First-principles data

We ran OFR2 on Mg2YPt9 (P4/mmm) and found that its average DOS within approximately ±0.4 eV of the Fermi level is 0.771 states/eV per atom.
When the neutral V_Al defect in CaAlB3O7 (No. 67) (48-atom cell) is calculated with BEEF-vdW, the net spin magnetisation per cell is 3.001 μB and the largest local spin magnetic moment μ_spin is 0.618 μB.
When the (11-20) face of KYO2 (No. 194) (5.1 Å film) is calculated with PET-OMat-S+D3(BJ) (machine-learned potential), the E_surf is 1.37 J m-2.
We ran DFT (PBEsol) on the neutral V_F defect (site 2 of 3) in K3Ag2F7 (No. 68) (24-atom cell) and found that its max. displacement of host atoms is 0.307 Å.
When the Li_Mg defect in MgRuIrGe (No. 216) (1 in 8) is calculated with MACE-MPA-0 (machine-learned potential), the energy of substitution is 0.13 eV.
We ran r²SCAN+rVV10 on a sheet of MoVSe2Te2 (Pm) (3 layers) and found that its cleavage energy is 0.43 J m-2.
When the Ag_Cu defect in BaYCuNiO5 (No. 99) (1 in 4) is calculated with r²SCAN+rVV10 (remark: doubtful: it includes the strain energy of another functional's geometry), the energy of substitution is 0.73 eV.
When a free-standing 2D crystal of Hf3S4SeTe (No. 8) (1 layer) is calculated with vdW-DF3-opt2 (remark: doubtful), the electron affinity is 5.15 eV.
We ran RS-DDH on Zn8S3Se3Te2 (No. 156) and found that its computed maximum gap around the Fermi energy is 1.393 eV and its computed energy gap between occupied and unoccupied states is 1.393 eV.
When AgSCO3F3 (No. 148) is calculated with rev-vdW-DF2, the cell volume per atom is 14.2 Å3/atom. Experimentally, it has a volume of 14.78 Å³/atom (100 K, diffraction).
We ran r²SCAN+SOC on the (0001) face of Pt2Te (No. 194) (13.0 Å film) and found that its E_surf is 2.02 J m-2.
When the neutral V_In defect in In2PBi (No. 122) (32-atom cell, from the pure elements) is calculated with DFT (PBEsol) (remark: doubtful), the formation energy E_f is 2.13 eV.
When the Na_Sn defect in Ca2SnO4 (No. 55) (1 in 4) is calculated with r2SCAN meta-GGA, the energy of substitution is 6.85 eV.
When VW4Si3 (No. 140) is calculated with HISS, the average DOS within approximately ±0.4 eV of the Fermi level is 0.362 states/eV per atom.
When the (101) surface of SrMnSb2 (P4/nmm) (8.1 Å film) is calculated with DFT (PBEsol) (remark: not the ground state), the average DOS within approximately ±0.2 eV of the Fermi level is 0.520 states/eV per atom, the spin polarization around the Fermi energy is 10.06 % and the largest local spin magnetic moment μ_spin is 2.467 μB.
We ran HSE06+D3(BJ) on a neutral Se-on-S antisite (site 3 of 7) in HfZr3S7Se (P3m1) (36-atom cell, from the pure elements) (remark: doubtful: it includes the strain energy of another functional's geometry) and found that its formation energy E_f is 0.43 eV.
We ran HSE06 hybrid DFT on Zn8S2TeSe5 (No. 6) (remark: doubtful: it includes the strain energy of another functional's geometry) and found that its ΔH_mix relative to Zn4STe3 (R3m) and Zn4SSe3 (R3m) is 8.826 meV atom⁻¹.
When the Ir_Rh defect in NbRhPtPd (No. 119) (11.1% Ir) is calculated with HSE06 hybrid DFT, the average DOS within approximately ±0.4 eV of the Fermi level is 0.446 states/eV per atom.
We ran HSE06 hybrid DFT on the (11-20) face of La2PdAgGe2 (No. 187) (8.8 Å film) and found that its computed energy gap is 0.00 eV.
When BaRuP (No. 129) is calculated with vdW-DF2, the wavenumber of the lowest-lying optical phonon at the Brillouin zone centre (negative if imaginary) is 53.22 cm⁻¹.
We ran rVV10 on the (110) face of VPd2Ag (No. 123) (9.8 Å film) (remark: doubtful: it includes the strain energy of another functional's geometry) and found that its E_surf is 1.68 J m-2.
When the (110) surface of Pt2Au (I4/mmm) (4.0 Å film) is calculated with HSE06 hybrid DFT, the average DOS within approximately ±0.2 eV of the Fermi level is 0.956 states/eV per atom.
When the (100) face of LuZnSn2 (No. 129) (4.3 Å film) is calculated with r²SCAN+SOC, the WF is 4.13 eV.
We ran HSE06 hybrid DFT on the (010) surface of PbSnSSe (P21/m) (4.2 Å film) and found that its avg. NN distance rNN is 2.674 Å, its film thickness measured between the outermost atomic centers is 2.083 Å and its separation of the closest pair of atoms is 2.606 Å.